Simulation summary

Within DFT-PBEsol, Ga5AlN6 (space group R3) is found to have a directionally averaged hole effective mass (harmonic mean) of 0.472 m0.

Within DFT-PBEsol, SrAg2ZrSn2 (space group R3m) (+1.6% biaxial strain in the (0001) plane) is found to have an atomic volume of 25.2 Å³/atom.

Zr3Nb3CN5 (space group Cm) was studied in DFT-PBEsol, where its average of the 6 shortest interatomic distances from the Zr site equals 2.264 Å.

TaNb5N6 (space group Cm) (ε_biax = +3% in the (001) plane) was studied in PET-OMAD-S (machine-learned potential), where its atomic volume equals 10.9 Å³/atom.

A sheet of Hf2SnS3Se3 (ε_biax = +1.5% in plane) was studied in DFT-PBEsol, where its E_vac − E_CBM equals 5.84 eV.

Y2Sc3Al2N7 (space group R3m) was studied in DFT-PBE (remark: doubtful: it includes the strain energy of another functional's geometry), where its enthalpy of formation equals -1.57 eV per atom.

Within DFT-PBEsol, GdRu2 (space group Fd-3m) (remark: not the ground state) is found to have a maximum local spin moment of 6.792 Bohr magnetons.

Within PBE+D4, As2Se3 (space group R-3m) is found to have an atomic volume of 22.4 Å³/atom. As measured, As2Se3 (P21/c) has a volume of 25.62 Å³/atom (diffraction).

Within DFT-r2SCAN, Zn2PI (space group R3m) (at 1.5 GPa) is found to have a theoretical electronic band gap of 1.28 eV.

TaNb3V2C6 (space group C2/m) (uniaxial strain ∥ [010]: -0.8%) was studied in DFT-PBEsol, where its distance from Nb to its farthest first-shell neighbor equals 2.263 Å and its mean strain normal to the load axis equals 0.197 %.

Within DFT (LDA), Sn2PbSi (space group P3m1) (remark: doubtful: it includes the strain energy of another functional's geometry) is found to have an enthalpy of formation of 0.22 eV per atom.

Al2PAs (space group P-4m2) was studied in DFT-PBEsol, where its bulk elastic modulus equals 79 GPa.

Within PBE+D3(BJ), Al2B2Sb3P (space group P-6m2) is found to have a calculated density of 4.855 g cm⁻³, an average distance from each atom to its closest neighbor of 2.451 Å, a unit-cell edge length a of 3.487 Å, a length of lattice vector c of 15.33 Å and an average of the 3 shortest interatomic distances from the Sb site of 2.597 Å.

Within MACE-MPA-0 (machine-learned potential), Ti3Cu2Al (space group Pmmn) is found to have an enthalpy of formation of -0.19 eV per atom.

Al2SiO5 (space group Pnnm) was studied in vdW-DF2, where its theoretical electronic band gap equals 4.97 eV. When it is measured, the band gap is 9.2 eV (andalusite, 300 K, normal-incidence specular reflectance).

Within DFT-PBEsol, 2H-CuInO2 (space group P63/mmc) (-3.6% biaxial strain in the (0001) plane) is found to have a unit-cell edge length a of 3.181 Å, a length of lattice vector c of 11.85 Å, a calculated density of 6.729 g cm⁻³, an average distance from each atom to its closest neighbor of 1.920 Å and a (0001) out-of-plane strain of 2.337 %.

TiWN2 (space group P-6m2) (at 4 GPa) was studied in SevenNet-0 (machine-learned potential), where its atomic volume equals 9.9 Å³/atom.

Within PBE0@PBE, Al2InGaO6 (space group P-3m1) (+2.25% uniaxial strain along [0001], other dimensions held) is found to have a theoretical minimum vertical band gap of 5.255 eV.

Hf2Si2SO7 (space group Cm) was studied in DFT-PBE, where its theoretical minimum vertical band gap equals 3.608 eV.

Within MACE-MPA-0 (machine-learned potential), rocksalt TiB is found to have an atomic volume of 11.4 Å³/atom. In the lab, TiB (Pnma) shows a volume of 10.67 Å³/atom (diffraction).

beta-Ge3N4 (space group P63/m) (uniaxial strain ∥ [1-100]: +3.6%, transverse dimensions constant) was studied in HSE06@PBE, where its theoretical electronic band gap equals 3.10 eV.

A sheet of WTe2 was studied in DFT-r2SCAN, where its minimum optical phonon frequency ω_min at the Γ point (imaginary modes negative) equals 122.9 cm-1.

LuGa2AlO6 (space group R3) was studied in MS2, where its directionally averaged hole effective mass (harmonic mean) equals 2.052 m0.

Ca3BN3 (space group P4/mmm) (+0.75% uniaxial strain along [100]) was studied in DFT-PBEsol (remark: doubtful), where its directionally averaged hole effective mass (harmonic mean) equals 0.609 m0.